Calculated properties

DFT-PBEsol predicts that rhombohedral Al4C3 (R-3m) has a conduction-band effective mass of 0.34 m0. DFT-PBE predicts that ZnIn2SiO6 (R-3) (+2% biaxial strain in the (0001) plane) has a conduction-band effective mass of 0.19 m0. Experiment gives unstrained BP (zincblende, F-43m) an electron mass of 0.67 m_e (300 K). DFT-r2SCAN gives BP (F-43m) (on the lattice of BAs) a conduction-band effective mass of 0.31 m0. GLLB-SC gives Cd2ZnSeTe2 (Imm2) a conduction-band effective mass of 0.09 m0. DFT (LDA) gives GeSi2O6 (C222) (-1% uniaxial strain along [001]) a conduction-band effective mass of 0.54 m0. LAK gives PbCdSSe (R3m) (+3% biaxial strain in the (0001) plane) a conduction-band effective mass of 0.28 m0. As measured, BiI (C2/m) has an electron mass of 0.15 m_e (2.6e+18 carriers per cm³, in the basal plane, Shubnikov-de Haas cyclotron mass). rev-vdW-DF2 gives β-BiI (C2/m) a conduction-band effective mass of 0.17 m0. PBE+D2 gives ordered MoS1.5Se0.5 (P3m1) a conduction-band effective mass of 0.57 m0. DFT-PBE gives GeSiC2 (P-4m2) (-2.25% biaxial strain in the (001) plane) a conduction-band effective mass of 0.31 m0. GFN1-xTB (tight binding) predicts that B6N5P (Cm) has a conduction-band effective mass of 1.51 m0. PBE+D3(BJ) predicts that H2CdGeO4 (Pm) has a conduction-band effective mass of 0.26 m0. DFT-PBE predicts that Ga5AlP6 (Cm) has a conduction-band effective mass of 0.19 m0. optB88-vdW gives La2YAl3O9 (Cmmm) ((001) in-plane biaxial strain of +0.8%) a conduction-band effective mass of 0.52 m0. DFT (LDA) gives tetragonal ZrOS (P4/nmm) (-0.75% biaxial strain in the (001) plane) a conduction-band effective mass of 0.39 m0. GFN1-xTB (tight binding) predicts that CSi5N8 (I-4) has a conduction-band effective mass of 1.00 m0. TPSS predicts that rhombohedral BiFeO3 (R3c) ((0001) in-plane biaxial strain of +2.25%) (remark: doubtful) has a conduction-band effective mass of 5.02 m0. PBE+D4 gives a nanosheet of In2S3 a conduction-band effective mass of 0.26 m0. WC predicts that ZnInGaTe4 (C2) (remark: doubtful) has a conduction-band effective mass of 0.09 m0. mBJ predicts that PbZnO2 (P4mm) (-1.2% uniaxial deformation along [110]) has a conduction-band effective mass of 0.70 m0. r2SCAN+rVV10 gives tetragonal AgInS2 a conduction-band effective mass of 0.12 m0. DFT-PBEsol predicts that a sheet of SnGeSe4 (remark: doubtful: the gap is so narrow that the bands may be inverted) has a conduction-band effective mass of 0.35 m0. rev-vdW-DF2 predicts that Pb2HgI6 (P3m1) has a conduction-band effective mass of 0.79 m0. PBE+SOC predicts that GeTeO4 (Cmmm) (at 5 GPa) has a conduction-band effective mass of 0.83 m0. optB88-vdW gives InAlO3 (R32) (+2.25% uniaxial deformation along [0001]) a conduction-band effective mass of 0.25 m0. WC gives CaPbHfTiO6 (Pm) (3 GPa) (remark: doubtful: the cells may differ in a second way, such as a distortion that only some of them made, so their differences needn't come from the stated change) a conduction-band effective mass of 1.36 m0. DFT-PBE gives ordered Ge0.25Si0.75O2 (Cmmm) a conduction-band effective mass of 0.41 m0. GLLB-SC gives BaPbZr2O6 (P4/mmm) a conduction-band effective mass of 0.81 m0. r2SCAN+D3(BJ) gives SbI3 (P6_3) (-3.6% [11-20] uniaxial strain, lateral dimensions fixed) a conduction-band effective mass of 0.45 m0. DFT-PBE gives SrGeTeS6 (P-31c) (remark: doubtful: the gap is so narrow that the bands may be inverted) a conduction-band effective mass of 0.22 m0. rev-vdW-DF2 gives BiBr (C2/m) a conduction-band effective mass of 0.17 m0. DFT-PBE predicts that ordered Sc0.75Al0.25N (C2/m) has a conduction-band effective mass of 0.29 m0. PBE+D3(BJ) predicts that TaVO5 (P2_1/m) ((001) in-plane biaxial strain of +1.2%) (remark: doubtful) has a conduction-band effective mass of 1.76 m0.